crystal & symmetry & theory & volume [Å³/atom] & experiment \\
\hline
Cu2NiSn & Fm-3m & TPSS & 13.5 & volume = 13.26 Å³/atom (diffraction) \\